Simulation summary

According to DFT-LDA, cubic magnesium plumbide (Mg2Pb) (No. 225) ((001) biaxial strain, ε = -0.75%) (remark: doubtful: the k-mesh, or the interpolation on it, may be too coarse) has an electronic density of states near the Fermi level (within about 0.2 eV) of 0.111 states/eV per atom.
According to DFT (PBEsol), spinel CdY2Se4 (Fd-3m) has a mean atomic volume of 28 Å3/atom.
According to DFT-LDA, tetragonal Cd5SeTe4 (No. 82) has a calculated E_g of 0.5 eV. In the lab, Cd5SeTe4 (alloy, F-43m) shows a band gap of 1.43 eV (photoluminescence).
According to HSE06@PBE, CsPbCl3 (R3m) (-0.5% biaxial strain in the (0001) plane) has a calculated E_g of 2.5 eV.